[r2SCAN] Ga₄ScAlN₆ in Cm: volume per atom = 11.7 A^3/atom
[PBEsol] ordered Hf₀.₅Zr₀.₅O₂ in Pmmn, (001) biaxial strain, ε = -1%: volume per atom = 10.8 A^3/atom
[SevenNet-l3i5 (machine-learned potential)] MnGe₄Se₂Te₃ in I4mm, [001] axis strained uniaxially by +1%: volume per atom = 25.4 A^3/atom
[rev-vdW-DF2] Ge₂Bi₂Te₅ in R3m, (0001) biaxial strain, ε = +2.25%: volume per atom = 32.6 A^3/atom
[MACE-MPA-0 (machine-learned potential)] ordered Ga₀.₇₅Al₀.₂₅N in Pm: volume per atom = 11.4 A^3/atom
[MEAM (force field)] MnFe₃ in P6̄m2: volume per atom = 11.9 A^3/atom
[PBE] rhombohedral BaTiO3 in R3m, -1.5% biaxial strain in the (0001) plane: volume per atom = 13.3 A^3/atom [experiment: unstrained BaTiO3 (R3m): volume 12.85 Å³/atom (diffraction)]
[PET-OMat-S (machine-learned potential)] AsGa₂AlN₄ in P4̄2m: volume per atom = 12.5 A^3/atom
[MACE-MPA-0 (machine-learned potential)] ordered Mg₀.₅Zn₀.₅O in R3̄m, (0001) biaxial strain, ε = -1%: volume per atom = 9.8 A^3/atom
[PET-OMAD-S+D3(BJ) (machine-learned potential)] sinoite (Si₂N₂O), [001] axis strained uniaxially by +0.5%: volume per atom = 11.8 A^3/atom [experiment: unstrained Si2N2O (Cmc21): volume 11.82 Å³/atom (diffraction)]
[PBE+U] Sr2GdRuO6 in P21/c: volume per atom = 14.3 A^3/atom
[PET-OMAD-S (machine-learned potential)] MoAl2 in Cmmm: volume per atom = 14.8 A^3/atom
[PBE] MgInAlO4 in R3m, at 4 GPa: volume per atom = 11.4 A^3/atom
[PBE+D4] BaInO2I in Cmcm: volume per atom = 26.1 A^3/atom
[PBEsol] MoSiC₂ in P6₃mc, (101̄0) biaxial strain, ε = +2%: volume per atom = 11.8 A^3/atom
[LDA] ZnSe: volume per atom = 21.8 A^3/atom [experiment: volume 22.76 Å³/atom (diffraction)]
[PBE+D3(BJ)] TaHfSe₄ in P6̄m2: volume per atom = 22.7 A^3/atom
[PBE] TbFeIn2Al2 in Cmcm: volume per atom = 19.9 A^3/atom
[SevenNet-0 (machine-learned potential)] MgSiO3 in Imm2, started as Imm2: volume per atom = 8.8 A^3/atom [experiment: MgSiO3 (Pbca): volume 10.41 Å³/atom (diffraction)]
[WC] Ba₂ZrTiO₆ in P4mm: volume per atom = 13.8 A^3/atom
[PBE] zincblende GaN in F4̄3m: volume per atom = 11.8 A^3/atom [experiment: GaN (P63mc): volume 11.52 Å³/atom (diffraction)]
[MACE-MPA-0 (machine-learned potential)] YCo₄B in P6/mmm: volume per atom = 12.4 A^3/atom [experiment: volume 12.54 Å³/atom (diffraction)]
[MACE-MPA-0 (machine-learned potential)] V₃Mn₃Sn₂ in Pm: volume per atom = 14.9 A^3/atom
[r2SCAN] MgSn₅O₆ in Cm: volume per atom = 17.4 A^3/atom